Simulation summary

Compound & Symmetry & Case & Functional & Remark & Result & experiment \\
\hline
CaZrP2 & R-3m & - & PBEsol & - & direction-averaged resistivity scaling figure of merit (ρ$_{0λ}$) 42.17 10⁻¹⁶ Ω m²; resistivity–mean free path product in the basal plane 38.19 10⁻¹⁶ Ω m²; ρ$_{0λ}$ along c 53.30 10⁻¹⁶ Ω m²; Poisson's ratio (Voigt–Reuss–Hill average) 0.236; longitudinal wave speed c$_L$ in a polycrystal 6.416 km/s; polycrystalline transverse sound velocity 3.772 km/s & - \\
cubic double perovskite TaErBa$_2$O$_6$ & - & - & HSE06 & - & total magnetic moment per atom 0.30 Bohr magnetons per atom & - \\
KRbO & No. 166 & - & PBEsol & doubtful & directional harmonic mean hole mass ⟨1/m$_h$*⟩⁻¹ 3.503 mₑ & - \\
AgV$_3$ & No. 223 & - & WC & - & computed band gap 0.00 eV & - \\
Pt$_2$Nb & No. 139 & - & HISS+SOC & - & DOS within ~0.2 eV of E$_F$ 0.340 states/eV per atom; mean Fermi velocity ⟨v$_F$⟩ 5.881 10⁵ m/s & - \\
PdV & Pm-3m & - & PBEsol & - & DOS within ~0.2 eV of E$_F$ 1.575 states/eV per atom; max. atomic spin moment m$_s$ 1.701 μB & - \\
CdAgI$_3$ & No. 12 & - & N12-SX & - & computed band gap 2.44 eV & - \\
LuBrI$_2$ & No. 11 & +1.5% biaxial strain in (010), no Poisson relaxation & rVV10 & - & lowest zone-center optical phonon frequency (negative if imaginary) 30.19 1/cm & - \\
Nb$_3$W$_2$C$_5$ & No. 187 & - & HSE06 & - & computed band gap 0.00 eV & - \\
Au$_4$Rb$_2$K$_4$BrCl & No. 119 & - & PBEsol & - & Γ-point frequency of the computational cell's topmost phonon branch 144.0 1/cm; formation energy referenced to the I4/mmm phases of Rb$_6$Au$_4$BrCl and K$_6$Au$_4$BrCl 1.333 meV atom⁻¹ & - \\
AgCs$_2$Cl$_7$ & No. 139 & - & r²SCAN & - & formation energy per atom -1.18 eV/atom & - \\
AuRhS2 & R-3m & - & MACE-MPA-0 (machine-learned potential) & - & volume per atom 19.7 Å^3/atom & - \\
Zn$_3$Mg$_2$S$_4$Te & No. 160 & (0001) biaxial strain, ε = -1.5% & optB88-vdW & doubtful: the gap is so narrow that the bands may be crossed or inverted & computed minimum direct energy gap 0.099 eV & - \\
CuTi$_2$Zr & No. 123 & - & r²SCAN & - & resistivity–mean free path product in the basal plane 13.92 10⁻¹⁶ Ω m²; ρ$_{0λ}$ along c 40.64 10⁻¹⁶ Ω m² & - \\
ordered HgBr$_{0.5}$I$_{0.5}$ & No. 101 & lattice fixed to that of Au$_2$BrI & MS-B86bl & - & DOS within ~0.2 eV of E$_F$ 0.947 states/eV per atom & - \\
Au$_2$AgY & No. 139 & - & MACE-MPA-0 (machine-learned potential) & - & compression modulus 84 GPa & - \\
In$_2$O$_3$ & No. 194 & 4 GPa & LC-ωPBE+SOC & - & lowest zone-center optical phonon frequency (negative if imaginary) 71.54 1/cm & - \\
AlGaAsSb & No. 160 & - & vdW-DF3-opt1 & doubtful: it includes the strain energy of another functional's geometry & formation energy per atom -0.25 eV/atom & - \\
BiCoMgK$_3$O$_6$ & No. 5 & - & TM & doubtful: it includes the strain energy of another functional's geometry & formation energy referenced to the C2/m phases of K$_3$Mg$_2$BiO$_6$ and K$_3$Co$_2$BiO$_6$ 8.072 meV atom⁻¹ & - \\
IrTa & No. 63 & - & MACE-MPA-0 (machine-learned potential) & - & G$_H$ 63.31 GPa; modulus of elasticity (Hill average) 176.3 GPa; Poisson's ratio (Voigt–Reuss–Hill average) 0.392; longitudinal wave speed c$_L$ in a polycrystal 4.337 km/s; polycrystalline transverse sound velocity 1.827 km/s; Debye characteristic temperature from elastic data 242.4 K & - \\
IrLaP & No. 194 & - & SevenNet-0 (machine-learned potential) & - & formation energy per atom -1.18 eV/atom & - \\
Au$_4$Pt & No. 87 & (100) biaxial strain, ε = -1.5% & r²SCAN & - & volume per atom 16.9 Å^3/atom & - \\
rock-salt BaTe & Fm-3m & -1.5% biaxial strain in the (110) plane & rev-vdW-DF2 & - & volume per atom 42.7 Å^3/atom & unstrained BaTe (Fm-3m): volume 42.62 Å³/atom (diffraction) \\
PbHgF$_6$ & No. 148 & - & PET-MAD-S 1.6 (machine-learned potential) & - & lowest zone-center optical phonon frequency (negative if imaginary) 65.32 1/cm & - \\
NaLuSb2O6 & R3 & - & r2SCAN+D3(BJ)-ATM & - & volume per atom 14.2 Å^3/atom & - \\
Ni$_2$Co$_2$AsP & No. 74 & - & MACE-MPA-0 (machine-learned potential) & - & volume per atom 11.9 Å^3/atom & - \\
kotulskite (PdTe) & - & uniaxial strain ε = +2.4% along [1-100] & r²SCAN & doubtful & mean Fermi velocity ⟨v$_F$⟩ 5.732 10⁵ m/s & - \\
ordered Mg$_{0.25}$Zn$_{0.75}$S & No. 156 & - & GLLB-SC & - & computed minimum direct energy gap 3.904 eV & Mg0.25Zn0.75S (alloy, P63mc): band gap 3.95 eV (film, 300 K, optical transmission) \\
Al$_3$Mo$_8$B & No. 89 & - & r²SCAN & - & calculated density 8.196 g/cc; mean nearest-neighbour distance 2.453 Å; lattice constant a 5.941 Å; lattice parameter c 4.933 Å; average nearest-neighbor distance at the 6-coordinate Mo site 2.612 Å & - \\
MnCuZn6 & P4/mmm & - & HSE06 & - & total magnetic moment per atom 0.49 Bohr magnetons per atom & - \\
zinc-blende Si$_{0.5}$Ge$_{0.5}$ & - & uniaxial strain ε = +0.75% along [110] & Tersoff (force field) & - & E$_{strained}$ − E$_{unstrained}$ 0.544 meV atom⁻¹; uniaxial stress (tension positive) 1.095 GPa & - \\
V$_2$Zr$_2$CN & No. 10 & - & PBEsol & - & longitudinal wave speed c$_L$ in a polycrystal 6.479 km/s; polycrystalline transverse sound velocity 3.231 km/s; Debye characteristic temperature from elastic data 456.0 K & - \\